Calculated properties

With PBEsol, we obtain for Ta2Ru2VN5 (P-6m2) a calculated VBM–CBM gap of 0.00 eV.
With r²SCAN, we obtain for Mg3ZnO4 (Pmmm) (pressure: 16 GPa) a calculated VBM–CBM gap of 4.28 eV.
With r²SCAN, we obtain for Ta2Ti2CN3 (P3m1) a calculated VBM–CBM gap of 0.00 eV.
Calculations on AlPS4 (I-4) with PBEsol yield a calculated VBM–CBM gap of 2.12 eV.
With PBE0, we obtain for BeHg4Se5 (I-4) a calculated VBM–CBM gap of 1.16 eV.
Calculations on wurtzite BeO (P63mc) with mBJ yield a calculated VBM–CBM gap of 9.66 eV. Experimentally, it has a band gap of 10.6 eV (wurtzite).
Calculations on Ta3NbAs4P4 (P1) with optB88-vdW yield a calculated VBM–CBM gap of 0.00 eV.
Calculations on zinc-blende BP (-1.2% uniaxial strain parallel to [001]) with r²SCAN yield a calculated VBM–CBM gap of 1.20 eV. As measured, unstrained BP (zincblende, F-43m) has a band gap of 2.1 eV (300 K).
With HSE06, we obtain for In4BiSb3 (P-43m) (+2.4% axial strain along [001] at fixed cross-section) a calculated VBM–CBM gap of 0.00 eV.
Calculations on Y2AsTe (R3m) (in the Sc2AsTe lattice) with PBEsol yield a calculated VBM–CBM gap of 0.00 eV.
With HSE06, we obtain for Rh2In3 (P-3m1) (-1.6% uniaxial strain parallel to [0001]) a calculated VBM–CBM gap of 0.00 eV.
Calculations on WMoRu3Ir3 (Amm2) with WC yield a calculated VBM–CBM gap of 0.00 eV.
Calculations on La4NiGa3 (Pmm2) with HSE06 yield a calculated VBM–CBM gap of 0.00 eV.
Calculations on ScRu3B2 (P6/mmm) with HSE06 yield a calculated VBM–CBM gap of 0.00 eV.
With HSE06, we obtain for Ga3Al3P2Sb4 (P3m1) (+0.75% uniaxial strain parallel to [11-20]) a calculated VBM–CBM gap of 0.18 eV.
Calculations on InAl7N5AsP2 (Pm) (+2% uniaxial strain along [010]) with evGW@r2SCAN yield a calculated VBM–CBM gap of 1.13 eV.
With HSE06, we obtain for GeSi3 (P-4m2) (pressure: 1 GPa) a calculated VBM–CBM gap of 0.94 eV.
Calculations on dolomite (CaMgC2O6) (+0.5% uniaxial strain parallel to [0001]) with DD-RSH-CAM yield a calculated VBM–CBM gap of 10.17 eV.
With LDA, we obtain for MgGaAlO4 (Imma) (in the MgInAlO4 lattice) a calculated VBM–CBM gap of 3.13 eV.
With HISS+SOC, we obtain for LuScZnIn (I4/mmm) ((110) plane strained biaxially by +3%) a calculated VBM–CBM gap of 0.00 eV.
Calculations on SrO2 (Immm) (in the CaO2 lattice) with HSE06 yield a calculated VBM–CBM gap of 4.40 eV.
With rev-vdW-DF2, we obtain for MgHgTh2N4 (Pmm2) a calculated VBM–CBM gap of 0.00 eV.
Calculations on chalcopyrite ZnSnAs2 ((001) plane strained biaxially by -0.5%) with HSE06 yield a calculated VBM–CBM gap of 0.68 eV. When unstrained ZnSnAs2 (I-42d) is measured, the band gap is 0.7 eV.
Calculations on SrCaZnTeO6 (Cm) with HSE06 yield a calculated VBM–CBM gap of 3.86 eV.